Calculated properties

* lithium tin selenide (Li2Sn2Se3) in C2/m: DFT (PBEsol) heat of formation -0.75 eV per atom
* Na2PtIBr5 in P1: rVV10 calculated energy gap 1.24 eV
* CeAu2Cd intermetallic in Fm-3m: TASK average DOS within approximately ±0.2 eV of the Fermi level 1.095 states/eV per atom, spin polarization near the Fermi level 41.81 %, maximum local spin moment 0.921 Bohr magnetons
* Ta3VW4 intermetallic in P4/mmm: PET-OMAD-S (machine-learned potential) (remark: without LO-TO splitting) top zone-centre optical mode 288 cm^-1
* Ti3O in R-3c: HISS V/N 13.3 Å³/atom; vs experimental value: Ti3O (P-31c): volume = 13.72 Å³/atom (diffraction)
* strontium lead sulfide (SrPb3S4) in Cmmm: PET-OMat-S (machine-learned potential) bulk modulus K 50 GPa
* Mg2HfIn intermetallic in P4/mmm: hybrid DFT (HSE06) Debye temperature ΘD from the average sound velocity 321.1 K
* In2Ga3BP6 in Pmm2: DFT (PBEsol) S-wave velocity of the polycrystalline material 3.275 km/s, Debye temperature ΘD from the average sound velocity 398.9 K
* As2O3 in Fdd2: DFT (PBEsol) lattice parameter a 4.783 angstrom, b 16.99 angstrom, lattice parameter c 9.080 angstrom, mass per unit volume 3.561 g/cm³, ⟨dNN⟩ 1.804 angstrom; vs experimental value: As2O3 (arsenolite, Fd-3m): density = 3.89 g/cm³ (molecular As4O6 form)
* B2 CoFe in Pm-3m: DFT (r2SCAN) lattice parameter a 2.839 angstrom, mass per unit volume 8.334 g/cm³, ⟨dNN⟩ 2.458 angstrom; vs experimental value: a = 2.86 Å (wairauite), density = 8.2 g/cm³ (wairauite)
* tin selenide (Sn2Se5) in C2/m: DFT (PBEsol) shear modulus (VRH average) 10.73 GPa, E_Hill 27.22 GPa, polycrystalline Poisson's ratio ν (Hill average) 0.268, aggregate compressional wave velocity VP 2.501 km/s, S-wave velocity of the polycrystalline material 1.407 km/s
* ruthenium nitride (Ru2N) in Pnnm: DFT (PBEsol) V/N 11.2 Å³/atom